PET-OMAD-S (machine-learned potential) run on ScSbSTe2 in Cm finished: lowest zone-center optical phonon frequency (negative if imaginary) = 44.51 cm⁻¹
PBEsol run on tetragonal SnSi2Ge3 in I-4m2, #119 finished: cell length a = 4.040 Å, lattice constant c = 17.25 Å, ρ = 4.632 g/cm^3, mean nearest-neighbour distance = 2.451 Å
GFN1-xTB (tight binding) run on hexagonal Ge3C in P63mc, #186 finished: lowest zone-center optical phonon frequency (negative if imaginary) = 42.38 cm⁻¹
PBE run on orthorhombic HfZrNb2Si4 in Pmmm, #47 (remark: doubtful: it includes the strain energy of another functional's geometry) finished: heat of formation = -0.40 eV atom⁻¹
LDA run on ScSbSeTe2, sheet, -1% uniaxial strain along a shortest lattice vector (remark: doubtful) finished: electron affinity = 5.24 eV
PET-MAD-S 1.6 (machine-learned potential) run on trigonal InAl2BSb4 in P3m1, #156 finished: B0 = 54 GPa
r2SCAN run on TaNbN in Cm, -0.8% uniaxial strain along [100] finished: volume = 13.3 Å^3/atom
MACE-MPA-0 (machine-learned potential) run on CuZrN2 in R-3m finished: lowest zone-center optical phonon frequency (negative if imaginary) = -88.36 cm⁻¹
GFN1-xTB (tight binding) run on trigonal Ga5AlP6 in P3m1, #156, +0.5% [1-100] uniaxial strain finished: ΔE vs. the undeformed cell = 0.179 meV/atom, stress along the uniaxial loading direction (positive for tension) = 0.516 GPa
PET-OMat-S (machine-learned potential) run on CdSnO2 in P4/nmm, at 6 GPa finished: volume = 18.7 Å^3/atom
PBE+D3(BJ) run on monoclinic Hf2ZrSnS8 in P2/m, #10 finished: volume = 21.9 Å^3/atom
r2SCANh run on K2NiF4-type Sr2ZrO4 finished: calculated lowest direct band-gap energy E_dir = 4.744 eV
PBEsol run on orthorhombic MgCoAu in Amm2, #38, at p = 10 GPa finished: magnetic moment = 0.45 Bohr magnetons per atom
PBE run on TiSn3S7Se, 2D slab finished: ionization energy = 6.47 eV
RPBE run on monoclinic YInSc2Al2N6 in C2, #5, -0.8% [010] uniaxial strain finished: calculated electronic band gap = 1.57 eV
PET-OMat-S (machine-learned potential) run on monoclinic Au2Ni3Sn2 in Cm, #8, -2.4% [010] uniaxial strain finished: volume = 16.8 Å^3/atom
PBE run on cubic niobium arsenide (NbAs) in Fm-3m, #225 finished: volume = 18.4 Å^3/atom [experiment: NbAs (I41md): volume 17.39 Å³/atom (diffraction)]
r2SCAN run on cubic zirconium nitride, +2% [110] uniaxial strain finished: mean density of states in a window of roughly ±0.2 eV centred on EF = 0.314 states/eV per atom, Fermi-surface average of vF = 10.55 10⁵ m/s
PBEsol run on rhombohedral octalithium stannate (Li8SnO6) in R-3, #148, at p = 9 GPa finished: cell length a = 5.316 Å, lattice constant c = 14.89 Å, ρ = 3.693 g/cm^3, mean nearest-neighbour distance = 1.869 Å, ⟨d⟩ from the Sn site to its 6 NNs = 2.069 Å [experiment: Li8SnO6 (R-3) at ambient pressure: a = 5.464, c = 15.267 Å (diffraction)]
r2SCAN run on tetragonal Sr2Mn2ZnSn3 in I4mm, #107 (remark: doubtful: it includes the strain energy of another functional's geometry) finished: heat of formation = -0.18 eV atom⁻¹
PBE run on silicon-XII, -0.5% [0001] uniaxial strain (remark: without LO-TO splitting) finished: highest phonon wavenumber at q = 0 (without LO–TO splitting) = 472 cm⁻¹ [experiment: unstrained Si (Fd-3m): highest zone-centre phonon 520 cm⁻¹ (Raman scattering)]
r2SCAN+D3(BJ) run on Mo2SeTe3 in Pm finished: cell length a = 6.234 Å, unit-cell edge length b = 3.433 Å, lattice constant c = 13.79 Å, ρ = 7.371 g/cm^3, mean nearest-neighbour distance = 2.663 Å, ∠(a, c) of the conventional cell = 93.72 degrees
PBE run on orthorhombic K5CsS6 in Amm2, #38 finished: volume = 33.1 Å^3/atom
vdW-DF-cx run on VTiSi2 in Cmmm, on the lattice of HfTiSi2 finished: mean density of states in a window of roughly ±0.2 eV centred on EF = 0.821 states/eV per atom
optB86b-vdW run on monoclinic SnZnTe2 in Cm, #8 (remark: doubtful: it includes the strain energy of another functional's geometry) finished: heat of formation = -0.24 eV atom⁻¹
PET-OMAD-S (machine-learned potential) run on monoclinic Al3B3N4As2 in Cm, #8 finished: heat of formation = -0.41 eV atom⁻¹
PBE run on SnPt4Se10, sheet, +3% biaxial strain in its plane finished: electron affinity = 4.45 eV
WC run on trigonal ZrMoN2 in P-3m1, #164, in the NbMoN2 lattice finished: mean density of states in a window of roughly ±0.2 eV centred on EF = 0.281 states/eV per atom
PBE run on double perovskite BYNO (remark: doubtful) finished: directionally averaged hole effective mass (harmonic mean) = 1.455 mₑ
PBE run on CuS in P42/mmc, +1% uniaxial strain along [110] finished: calculated electronic band gap = 0.00 eV
CHGNet 0.3.0 (machine-learned potential) run on rhombohedral Mo3Cr3Si2 in R32, #155, +3% [0001] uniaxial strain finished: volume = 13.5 Å^3/atom
PBE+D3(BJ) run on trigonal Zr3S5Se in P3m1, #156 finished: heat of formation = -1.61 eV atom⁻¹